Simulation summary

r2SCAN+rVV10 predicts that tetragonal OsO4 [I-42m] (P = 6 GPa) has a calculated smallest direct gap of 3.172 eV. SevenNet-0 (machine-learned potential) predicts that anti-ThCr2Si2-type Er2BiO2 [I4/mmm] has a ΔE_f of -2.73 eV/atom. LDA gives monoclinic NiB [C2/m] a volume per atom of 8.4 Å^3/atom. In the lab, NiB (Cmcm) shows a volume of 8.02 Å³/atom (diffraction). PET-OMAD-S (machine-learned potential) gives tetragonal HfNi2Si2 [I4/mmm] a volume per atom of 13.3 Å^3/atom. PBEsol predicts that tetragonal Fe2CuAl3 [P4/mmm] has an a-axis lattice constant of 2.899 Å, a lattice parameter c of 8.473 Å, a mass per unit volume of 5.973 g/cm^3, a mean nearest-neighbor separation of 2.454 Å, a shortest Al–neighbor distance in the first coordination shell of 2.417 Å and a maximum distance from Al to its first-shell neighbors of 3.071 Å. HSE06 predicts that NbAl2C2 [R-3m] has a N(E) within ~0.2 eV of E_F of 0.204 states/eV per atom, a Hill shear modulus of 112.0 GPa, a VRH Young's modulus of 278.9 GPa, an elastic stiffness c11 of 454.3 GPa, an elastic stiffness c12 of 95.12 GPa and an elastic stiffness c13 of 58.24 GPa. PBEsol predicts that hexagonal YSeF [P-6m2] has a ΔE_f of -2.92 eV/atom. HSE06 gives rhombohedral Be3CdZn3Te7 [R3m] a calculated smallest direct gap of 2.271 eV. HSEsol gives hexagonal BaNiCu [P-6m2] a calculated band gap E_g of 0.00 eV. PET-OMat-S (machine-learned potential) predicts that tetragonal Y8Si5C [I-4] (biaxially strained by +2.4% in the (001) plane) has a volume per atom of 24.2 Å^3/atom. PBEsol gives orthorhombic TaRh [Pmma] a minimum optical phonon frequency ω_min at the Γ point (imaginary modes negative) of 25.94 cm-1. r²SCAN predicts that orthorhombic CdHg2ZnTeS3 [Amm2] has a direction-averaged hole mass m_h (harmonic mean) of 0.144 m0, a highest Γ-point phonon frequency of the simulation cell of 286.5 cm-1 and a CdHg2ZnTe4–CdHg2ZnS4 mixing energy (Amm2 endmembers as reference) of 8.881 meV atom⁻¹. HSE06 predicts that hexagonal NbWIr6 [P-6m2] has a calculated band gap E_g of 0.00 eV. HSEsol gives cubic MnGa [P2_13] (remark: without LO-TO splitting) a highest-frequency Γ mode without LO–TO splitting of 216 cm-1. PBEsol predicts that CuO [P42/mmc] (+3% biaxial strain in the (100) plane) (remark: without LO-TO splitting) has a highest-frequency Γ mode without LO–TO splitting of 487 cm-1. In the lab, unstrained CuO (monoclinic tenorite, C2/c) shows a highest zone-centre phonon of 633.5 cm⁻¹ (powder, in situ Raman). PET-OMat-S (machine-learned potential) predicts that trigonal Hg2PtCu3 [P-3m1] has a volume per atom of 15.6 Å^3/atom. SevenNet-l3i5 (machine-learned potential) predicts that hexagonal HfWRuC [P-6m2] has an incompressibility of 258 GPa. WC gives Sn2Si5C [Cmm2] (remark: doubtful: it includes the strain energy of another functional's geometry) a ΔE_f of 0.34 eV/atom. PBEsol+SOC gives tetragonal TaPd [P4/nmm] a ΔE_f of -0.38 eV/atom. PET-OMat-S (machine-learned potential) predicts that tetragonal Ta7NbPt4 [I4mm] has a Hill shear modulus of 66.76 GPa, a VRH Young's modulus of 180.7 GPa, a highest Γ-point phonon frequency of the simulation cell of 205.3 cm-1, a Nb2Pt–Ta2Pt mixing energy (P4/nmm endmembers as reference) of -5.323 meV atom⁻¹, a Poisson's ratio (Voigt–Reuss–Hill average) of 0.353 and an isotropic aggregate V_P of 4.163 km/s. MACE-MPA-0 (machine-learned potential) gives triclinic AgMgVSO3 [P1] (remark: without LO-TO splitting) a highest-frequency Γ mode without LO–TO splitting of 806 cm-1. r²SCAN gives tetragonal LaPdHgGa2 [I-4m2] (remark: without LO-TO splitting) a highest-frequency Γ mode without LO–TO splitting of 218 cm-1. PET-OMat-S (machine-learned potential) gives monoclinic VNi5 [C2/m] (+0.5% uniaxial strain parallel to [001]) (remark: without LO-TO splitting) a highest-frequency Γ mode without LO–TO splitting of 274 cm-1. HSE06 predicts that rhombohedral Hg2Zn3Se4Te [R3m] (P = 8 GPa) has a calculated smallest direct gap of 0.806 eV. PBEsol predicts that tetragonal ZnPtAl5 [P4/mmm] has a ΔE_f of -0.29 eV/atom. PBEsol gives Sr6As3P [Cm] (remark: doubtful) a low-frequency dielectric constant of 17.7. HSEsol predicts that orthorhombic ReFeB2 [Amm2] has a N(E) within ~0.2 eV of E_F of 0.328 states/eV per atom, a spin polarisation of the electronic states near the Fermi level of -10.21 % and a largest single-site spin moment (m_max) of 2.819 Bohr magnetons. PBEsol gives tetragonal Cs2SrMnI4Br2 [I4/mmm] a direction-averaged hole mass m_h (harmonic mean) of 0.818 m0, a highest Γ-point phonon frequency of the simulation cell of 185.7 cm-1 and a largest single-site spin moment (m_max) of 4.399 Bohr magnetons. PBEsol predicts that monoclinic Rb2SnGeSbBi [Cm] has an incompressibility of 24 GPa. r²SCAN predicts that tetragonal BePbGe2P4 [I-4] has a mass per unit volume of 4.684 g/cm^3, a mean nearest-neighbor separation of 2.318 Å, an a-axis lattice constant of 5.683 Å, a lattice parameter c of 10.65 Å and an average of the 4 shortest interatomic distances from the Pb site of 2.740 Å. r²SCAN predicts that rhombohedral B4PAs2Sb [R3m] (biaxially strained by -0.5% in the (11-20) plane) has a strain energy of 0.781 meV atom⁻¹ and a direction-averaged in-plane stress σ_ip (positive for tension) of -1.774 GPa. PBEsol gives hexagonal BaPtTe [P-6m2] a ΔE_f of -1.13 eV/atom.